DFT results

With HSE06, we obtain for an ultrathin sheet of GeSb2Se2Te2 [R3m, no. 160] (2 ML) a calculated smallest direct gap of 0.347 eV. Calculations on Sb substituting for Se in a sheet of HfSeTe (14.3% Sb) with PBEsol (remark: doubtful) yield a work function of 5.07 eV. Calculations on In_{Al}^0 (site 2 of 3) in Sc2InAl3N6 [Cm, no. 8] (36-atom host supercell, chemical potentials taken from the elemental phases) with LDA (remark: doubtful: it includes the strain energy of another functional's geometry) yield a defect formation energy of 3.31 eV. Calculations on the (010) face of ordered Ta0.25Nb0.75O2 [Cmmm, no. 65] (thickness t = 10.5 Å) with PBE yield a surface energy of 0.87 J/m2. Calculations on an ultrathin sheet of β-indium monoselenide [P6_3/mmc, no. 194] (1 layer thick) with PBE+D3(BJ) yield an energy of formation of -0.41 eV/atom. Calculations on Mn_{Cu} in stannite-type copper zinc germanium selenide (on 1 of 8 sublattice sites) with PBE (remark: doubtful: the moment doesn't fit the electron count, so bands are partly filled on this k-mesh) yield a net spin moment of the cell of 4.447 μB and a largest spin moment on one atom of 3.979 μB. Calculations on the (11-20) face of TiTaAlC [P-3m1, no. 164] (thickness t = 4.6 Å) with SevenNet-l3i5 (machine-learned potential) yield a surface energy of 2.35 J/m2. Calculations on CsRbSnI6 [F-43m] with PBEsol yield a density of 4.791 g/cm³, a mean distance to the nearest neighbour of 3.136 Å, a lattice constant a of 11.51 Å, a mean distance from Cs to its 12 nearest neighbours of 4.068 Å and a mean distance from Rb to its 12 nearest neighbours of 4.068 Å. Calculations on the (100) surface of Hf2Si [I4/mcm] (12.9 Å film) with SevenNet-0 (machine-learned potential) yield a surface energy of 2.41 J/m2. With r2SCAN, we obtain for Ta5MoC6 [C2/m, no. 12] a density of states within about 0.4 eV of the Fermi level of 0.329 states/eV per atom. Calculations on GaAl4PSb4 [R3m, no. 160] with PBE (remark: doubtful: it includes the strain energy of another functional's geometry) yield an energy of formation of -0.21 eV/atom. Experimentally, bulk AlAs (phase not stated) has a band gap of 2.2 eV (at 0 or 4 K). With HSE06@PBE, we obtain for the (10-10) face of WZ aluminum arsenide (thickness t = 14.0 Å) a calculated band gap of 2.17 eV. Measurements on ZrO2 (tetragonal, P42/nmc) find a mean surface energy of 0.9 J/m² (powder, nanostructure, surface enthalpy, nanocrystalline, area from XRD crystallite size, oxide melt solution calorimetry). With SevenNet-l3i5 (machine-learned potential), we obtain for the (100) face of tetragonal zirconium dioxide (thickness t = 9.1 Å) a surface energy of 1.27 J/m2. With MACE-MPA-0 (machine-learned potential), we obtain for V_{Sr}^0 in Li4Sr [P6_3/mmc, no. 194] (30-atom cell, Li-rich growth conditions) a defect formation energy of 1.35 eV. Calculations on lanthanum zirconate pyrochlore with HSE06 yield a calculated band gap of 5.55 eV. Calculations on the (010) face of ordered TiSi0.5Ge0.5 [C2/m, no. 12] (thickness t = 7.3 Å) with PET-OMat-S (machine-learned potential) yield a surface energy of 1.54 J/m2. With PBEsol, we obtain for ordered Al4.5In1.5S7 [Pm, no. 6] a density of states within about 0.4 eV of the Fermi level of 0.165 states/eV per atom. With PBEsol, we obtain for an ultrathin sheet of WRe2S3Se3 (remark: doubtful) an ionization energy of 4.51 eV. Calculations on Y8Bi3SbS6 [P-6m2] with revPBE (remark: doubtful: it includes the strain energy of another functional's geometry) yield an energy of mixing from Y4Sb2S3 and Y4Bi2S3 in the P-6m2 structure of 5.931 meV/atom. With PBE, we obtain for the (11-20) surface of YLuO3 [P-3m1] (3.6 Å film) a mean distance to the nearest neighbour of 2.094 Å, a distance between the film's outermost nuclei of 2.064 Å and a shortest distance between two atoms of 2.048 Å. With PBE+D3, we obtain for LaLuO3 [P3m1] (remark: doubtful) a hole mass (harmonic mean over directions) of 1.134 m_e. With PBE, we obtain for the (100) surface of rutile MoO2 [P42/mnm] (9.3 Å film) a largest spin moment on one atom of 1.791 μB. Calculations on Ir_{Y}^0 in cubic Laves phase YIr2 (24 atoms per supercell) with PBEsol yield a density of states within about 0.4 eV of the Fermi level of 0.855 states/eV per atom. Calculations on Sb substituting for Se (next to 3 W) in WMoSe2Te2 [P3m1] (1 in 8) with PBE+D3(BJ) yield a substitution energy of 1.85 eV. With PBE, we obtain for Mg2ZnO3 [Immm, no. 71] a volume of 9.8 Å³/atom. Measurements on Ti (P63/mmc) find a work function of 4.33 eV (approximate). With PBEsol, we obtain for the (001) face of fcc titanium (thickness t = 8.1 Å) a work function of 4.13 eV. With PBEsol, we obtain for the (111) surface of alpha-Sn [Fd-3m] (7.6 Å film, hydrogen-capped) a surface energy relative to the bulk and H2 molecules of 0.390 J/m². With PBEsol, we obtain for Mo substituting for V (8-fold site) in V5Si3 [P63/mcm] (1 in 20) a density of states within about 0.4 eV of the Fermi level of 0.963 states/eV per atom, a spin polarisation near the Fermi level of 0.09 % and a largest spin moment on one atom of 0.024 μB. Measurements on MoO3 (Pnma) find a volume of 12.69 Å³/atom (diffraction). Calculations on MoO3 [P6/mmm] with SevenNet-l3i5 (machine-learned potential) yield a volume of 15.5 Å³/atom. With PW91, we obtain for Ta_{W} in WO3 (tungsten(VI) oxide) [P-42_1m, no. 113] (25% Ta doping) (remark: doubtful: the moment doesn't fit the electron count, so bands are partly filled on this k-mesh) a net spin moment of the cell of 0.552 μB and a largest spin moment on one atom of 0.093 μB. Calculations on an ultrathin sheet of ordered In0.5Ga0.5S [R3m, no. 160] (3 ML) with PBE+D3(BJ) yield a cleavage energy of 0.31 J/m2. With LDA (VWN), we obtain for ordered Sn1.5Ge0.5C [P3m1, no. 156] a density of states within about 0.4 eV of the Fermi level of 0.194 states/eV per atom.